First-principles data

Task: estimate the DFT (PBEsol) result for Ga2InN4Sc (R-3m, #166).
Answer: density 6.930 g/cm³, mean distance to the nearest neighbour 2.176 Å, lattice constant a 3.123 Å, lattice constant c 30.24 Å and mean distance from the Ga site to its 6 nearest neighbours 2.151 Å

Q: What does PET-MAD-S 1.6 (machine-learned potential) give for InRu2W (Fm-3m, #225) (lattice parameters set to WRu2Al values)?
A: The longitudinal speed of sound in a polycrystal is 5.596 km/s, the transverse speed of sound in a polycrystal is 2.386 km/s and the elastic Debye temperature is 331.5 K.

Q: What does vdW-DF-C09 give for beta1-Cu3Al (Fm-3m)?
A: The density of states within about 0.2 eV of the Fermi level is 0.264 states/eV per atom and the mean Fermi velocity is 11.91 10⁵ m/s.

Task: estimate the HSE06@PBE result for B1 MgS (ε_[110] = -3%, uniaxial).
Answer: calculated smallest direct gap 4.907 eV

Q: What does DFT (r2SCAN) give for marcasite-type P2Ru (Pnnm, #58)?
A: The calculated smallest direct gap is 1.105 eV.

Task: estimate the DFT-LDA result for As3Ba2BiMg4 (Cm, #8).
Answer: hole mass (harmonic mean over directions) 0.210 m_e and energy of mixing from BaMg2Bi2 and BaMg2As2 in the P-3m1 structure 22.25 meV/atom

Q: What does DFT-LDA give for AsNbSi (P4/nmm, #129) (at p = 6 GPa)?
A: The density of states within about 0.2 eV of the Fermi level is 0.188 states/eV per atom.

Q: What does PET-OMAD-S (machine-learned potential) give for HfPdSi (Pnma, #62)?
A: The bulk modulus is 165 GPa.

Q: What does DFT (PBE) give for YAuSn (P63mc)?
A: The volume is 24 Å³/atom.
When it is measured, the volume is 22.87 Å³/atom (diffraction).

Task: estimate the DFT (PBEsol) result for AlNbRu2 (P4/mmm, #123).
Answer: elastic constant C13 156.9 GPa, elastic constant C33 424.4 GPa, elastic constant C44 107.3 GPa, Drude plasma energy (mean over directions) 3.892 eV, Drude plasma energy (in the basal plane) 4.407 eV and Drude plasma energy (along c) 2.568 eV

Q: What does DFT (PBEsol) give for BaO4Sr3 (Pm-3m, #221)?
A: The shear modulus (Hill average) is 51.96 GPa, the Young's modulus (Hill average) is 130.4 GPa, the Poisson's ratio (Hill average) is 0.255, the longitudinal speed of sound in a polycrystal is 5.423 km/s, the transverse speed of sound in a polycrystal is 3.112 km/s and the elastic Debye temperature is 393.0 K.

Q: What does DFT (PBE) give for Cs3KI4 (Pm-3m)?
A: The volume is 58 Å³/atom.

Q: What does DFT (PBEsol) give for Mo3Ni (Pm-3m, #221)?
A: The lattice constant a is 3.831 Å, the density is 10.24 g/cm³ and the mean distance to the nearest neighbour is 2.709 Å.

Q: What does DFT (PBEsol) give for defect chalcopyrite CdGa2S4?
A: The mean electron effective mass is 0.21 m_e.
In the lab, it shows an electron mass of 0.21 m_e (single crystal, along c, 10 K, analysis of measured exciton spectra).

Task: estimate the PET-MAD-S 1.6 (machine-learned potential) result for MgGeN2 (R3m) (-1.5% biaxial strain in the (0001) plane).
Answer: volume 12 Å³/atom

Task: estimate the PET-OMAD-S (machine-learned potential) result for Ni2In-type Mg2Sn (P63/mmc, #194).
Answer: elastic constant C11 56.14 GPa, elastic constant C12 44.13 GPa, elastic constant C13 26.93 GPa, elastic constant C33 73.30 GPa and elastic constant C44 -2.15 GPa

Q: What does GLLB-SC give for B1 BaS (biaxially strained by -1% in the (001) plane)?
A: The calculated smallest direct gap is 4.351 eV.
Experiment gives unstrained BaS (NaCl type, Fm-3m) a smallest direct gap of 3.94 eV (single crystal, 2 K, direct gap at X point).

Task: estimate the DFT (PBE) result for AlCuTi (I4mm, #107).
Answer: density of states within about 0.2 eV of the Fermi level 0.710 states/eV per atom and mean Fermi velocity 2.964 10⁵ m/s

Q: What does PET-OMAD-S (machine-learned potential) give for Br3ClLi4 (Pm-3m, #221)?
A: The volume is 19 Å³/atom.

Task: estimate the rev-vdW-DF2 result for KSnAs (P63mc).
Answer: formation energy -0.4 eV/atom

Q: What does DFT-LDA give for BeHgS2 (P-4m2, #115)?
A: The bulk modulus is 82 GPa.

Q: What does DFT (r2SCAN) give for AlGeK (P4/nmm, #129)?
A: The formation energy is -0.3 eV/atom.

Task: estimate the DFT (PBE) result for LaRuGa (P4/nmm).
Answer: density of states within about 0.2 eV of the Fermi level 0.453 states/eV per atom

Task: estimate the mBJ result for antifluorite Na2Se (Fm-3m, #225) (at p = 0.5 GPa) (remark: doubtful).
Answer: hole mass (harmonic mean over directions) 1.473 m_e